Simulation summary

* Ag3Au5 (I4/mmm, tetragonal), (110)-plane biaxial strain: +2%, cell clamped out of plane: SevenNet-l3i5 (machine-learned potential) energy relative to the unstrained cell 10.43 meV/atom, mean in-plane stress, positive in tension 4.383 GPa
* Al4SbAs3 (P-43m), +2.25% biaxial strain in the (001) plane: PBE volume 25.7 Å³/atom
* LiGaAsCl (I2_12_12_1, orthorhombic): PBE lattice constant a 5.952 Å, lattice constant b 5.992 Å, lattice constant c 10.59 Å, density 3.289 g/cm³, mean distance to the nearest neighbour 2.411 Å, shortest distance from As to its first shell of neighbours 2.378 Å
* Al5PAs2Sb2 (Cm): PBEsol0 calculated smallest direct gap 2.216 eV
* ZnS (F-43m, cubic), P = 12 GPa: PBE+D3(BJ) (remark: doubtful: it includes the strain energy of another functional's geometry) enthalpy relative to the R3m structure -1.94 meV/atom
* M'-type YTaO4, P = 5 GPa: SevenNet-l3i5 (machine-learned potential) volume 12.2 Å³/atom; vs measured: YTaO4 (P2/c) at ambient pressure: volume = 12.25 Å³/atom (diffraction)
* Cd4TeSe3 (P-43m, cubic): PBEsol volume 29.7 Å³/atom
* K4AgAuSbAs (Cm, monoclinic): LAK calculated smallest direct gap 1.585 eV
* BiTeCl (P6_3mc, hexagonal), (0001) in-plane biaxial strain of -0.8%: PBE+D3 calculated smallest direct gap 1.306 eV; vs measured: unstrained BiTeCl (polar hexagonal layered, P63mc): band gap = 0.7 eV (optical spectroscopy)
* NiMn (P4/mmm), +1.5% uniaxial strain along [001]: PBEsol (remark: doubtful) density of states within about 0.4 eV of the Fermi level 0.954 states/eV per atom
* Pb2SnNb3O9 (P4/mmm): WC density of states within about 0.4 eV of the Fermi level 0.346 states/eV per atom
* zinc blende GaN: LAK volume 11.8 Å³/atom; vs measured: GaN (P63mc): volume = 11.52 Å³/atom (diffraction)
* ZrSiO4 (P-3m1): r2SCAN calculated smallest direct gap 4.328 eV
* β-MoGe2: PBEsol lowest optical phonon at the zone centre (negative if imaginary) 192.5 cm⁻¹
* PbSrTi2O6 (P4/mmm), on the lattice of BaSrTi2O6: PBE (remark: doubtful) mean electron effective mass 0.66 m_e
* GeTiO2Te (I4mm, tetragonal): PBEsol (remark: doubtful: the gap is so narrow that the bands may be crossed or inverted) calculated band gap 0.05 eV
* GaAlP2 (P-4m2, tetragonal): GFN1-xTB (tight binding) elastic constant C44 49.79 GPa, Poisson's ratio (Hill average) 0.266, Vickers hardness (empirical estimate) 5.834 GPa, longitudinal speed of sound in a polycrystal 6.346 km/s, transverse speed of sound in a polycrystal 3.585 km/s, elastic Debye temperature 424.3 K
* ZrSnHf2Si2O12 (C2, monoclinic), [010] axis strained uniaxially by -2%: LDA lattice constant a 11.33 Å, lattice constant b 12.38 Å, lattice constant c 5.972 Å, density 3.786 g/cm³, mean distance to the nearest neighbour 1.752 Å, shortest distance from Sn to its first shell of neighbours 1.915 Å
* CrPSe4, sheet: PBEsol lattice constant a 7.470 Å, lattice constant b 11.47 Å, mean distance to the nearest neighbour 2.266 Å, height between the outermost atoms 3.808 Å, shortest distance from Se to its first shell of neighbours 2.195 Å, longest distance from Se to its first shell of neighbours 2.531 Å
* NaFeO2 (C2/m, monoclinic), (001) in-plane biaxial strain of -0.75%: PBE longest distance from O to its first shell of neighbours 2.102 Å, strain normal to the (001) plane 0.386 %
* Cu2CdSnO4 (C2/m, monoclinic): PBEsol shortest distance from Sn to its first shell of neighbours 2.048 Å, longest distance from Sn to its first shell of neighbours 2.127 Å
* In5P2As3 (R3m, rhombohedral), (11-20) in-plane biaxial strain of -0.75%: PET-OMAD-S (machine-learned potential) volume 26.8 Å³/atom
* BaSrHf2S6 (P-6m2, hexagonal): PBE density 5.128 g/cm³, mean distance to the nearest neighbour 2.716 Å, lattice constant a 6.845 Å, lattice constant c 6.179 Å, mean distance from the Hf site to its 6 nearest neighbours 2.539 Å
* Cu2PdH2 (I4/mmm, tetragonal): PBEsol formation energy 0.00 eV/atom
* Mo2S3Se (P3m1), +1% uniaxial strain along [11-20], other dimensions held: GFN1-xTB (tight binding) (remark: doubtful: it relaxed to a cell whose proportions differ from the given one's by over 8%) calculated band gap 0.69 eV; vs measured: Mo2S3Se (alloy, P63/mmc): optical gap = 1.79 eV (1 layer, photoluminescence)
* Si2GeSn (R3m, rhombohedral), [0001] axis strained uniaxially by +0.5%: PBEsol density of states within about 0.2 eV of the Fermi level 0.064 states/eV per atom
* Co2Ni2SiGe (P3m1, trigonal): SevenNet-l3i5 (machine-learned potential) (remark: without LO-TO splitting) highest zone-center phonon frequency 387 cm-1
* TiVWN3 (P3m1, trigonal): LDA density of states within about 0.2 eV of the Fermi level 0.510 states/eV per atom
* P4SeS5 (Cm, monoclinic), P = 2 GPa: PBE+D3(BJ) longest distance from Se to its first shell of neighbours 2.454 Å, change in volume -6.625 %
* Ti2SSe3 (P3m1, trigonal): PBE+D3(BJ) bulk modulus 43 GPa
* SnGeSe2 (Pmn2_1, orthorhombic), (010) in-plane biaxial strain of -0.75%: rev-vdW-DF2 hole mass (harmonic mean over directions) 0.214 m_e, energy relative to the unstrained cell 0.866 meV/atom, mean in-plane stress, positive in tension -0.665 GPa
* Ga2O3 (R-3, rhombohedral): SevenNet-0 (machine-learned potential) volume 10.5 Å³/atom; vs measured: Ga2O3 (C2/m): volume = 10.44 Å³/atom (273 K, diffraction)